Computed values

formula	space group	system	functional	remark	result	experiment
LiAuB2C2	P-3m1	-	rev-vdW-DF2	-	N(E) within ~0.2 eV of E_F 0.267 states/eV per atom	-
W4Mo	R-3m	-	DFT-LDA	-	N(E) within ~0.2 eV of E_F 0.497 states/eV per atom	-
HfTiC2	P-6m2	-	DFT (PBEsol)	-	N(E) within ~0.2 eV of E_F 0.129 states/eV per atom	-
Hf2TiCN2	P-3m1	-	r2SCAN meta-GGA	-	N(E) within ~0.2 eV of E_F 0.330 states/eV per atom	-
cubic rhenium trioxide	-	+0.5% biaxial strain in the (110) plane	DFT (PBEsol)	doubtful	N(E) within ~0.2 eV of E_F 0.223 states/eV per atom	-
Mo	Im-3m	-	WC	-	N(E) within ~0.2 eV of E_F 0.635 states/eV per atom; average v_F 7.809 10⁵ m/s	-
hcp Ni	P63/mmc	-	WC	-	N(E) within ~0.2 eV of E_F 2.057 states/eV per atom; average v_F 2.099 10⁵ m/s; spin polarization near E_F -83.29 %; largest atomic spin magnetic moment 0.680 μ_B	Ni (Fm-3m): ordered moment 0.62 μB (for Ni, neutron scattering)
PtNi5Si3	Amm2	-	DFT (PBEsol)	-	N(E) within ~0.2 eV of E_F 0.271 states/eV per atom	-